Computed values

Task: estimate the DFT (r2SCAN) result for Ag2Te2Se in No. 12.
Answer: volume 26.3 A^3/atom

Task: estimate the DFT (r2SCAN) result for Fe3Pd in No. 59.
Answer: volume 13.1 A^3/atom
As measured, Fe3Pd (Pm-3m) has a volume of 13.91 Å³/atom (diffraction).

Q: What does DFT (PBEsol) give for Ta5RuGe2 in No. 115?
A: The density of states N(E) averaged over approximately E_F ± 0.2 eV is 0.424 states/eV per atom, the VRH shear modulus G is 108.7 GPa, the E_VRH is 279.7 GPa, the elastic stiffness constant C11 is 387.9 GPa, the elastic stiffness constant C12 is 127.3 GPa and the elastic stiffness constant C13 is 121.4 GPa.

Task: estimate the MACE-MPA-0 (machine-learned potential) result for Pb2NbO4 in No. 139.
Answer: lowest optical-branch frequency at the BZ center (negative for an imaginary mode) -111.0 cm-1